## KF2H in P63/mmc
QSGW results
theoretical energy band gap: 12.89 eV

## Sr2PbO4 in #64
TASK results
theoretical energy band gap: 2.29 eV
measured: Sr2PbO4 (Pbam): optical gap = 1.75 eV (roughly, at room temperature, by diffuse reflectance, on a powder)

## GaAl2P3 in #44, +2% biaxial strain in the (001) plane
HSE06 hybrid DFT results
theoretical energy band gap: 2.05 eV

## ordered In0.25Ga0.75P0.25Sb0.75 in #25
HSE06 hybrid DFT results
theoretical energy band gap: 0.54 eV